DFT results

Compound & Space group & Theory & Result & measured \\
\hline
tetragonal NbAs & I4$_1$md, #109 & GGA-PBE & bulk modulus K 159 GPa & bulk modulus = 179.6 GPa (tetragonal, powder, 300 K, high-pressure XRD) \\
monoclinic CuCo$_2$InO$_4$ & C2/m, #12 & PET-OMat-S (machine-learned potential) & wavenumber of the lowest-lying optical phonon at the Brillouin zone centre (negative if imaginary) 20.91 cm⁻¹ & - \\
In3GaTeSe3 & P3m1 & PET-MAD-S 1.6+D3(BJ) (machine-learned potential) & heat of formation -0.61 eV per atom & - \\
tetragonal LaOBiTe$_2$ & P4/nmm, #129 & PBE+D3(BJ) & mass density 7.186 g/cm³; mean distance to the closest neighbouring atom 2.730 Å; lattice parameter along the a axis 4.266 Å; lattice constant c 15.72 Å; average distance from the Te site to its first coordination shell 3.047 Å & - \\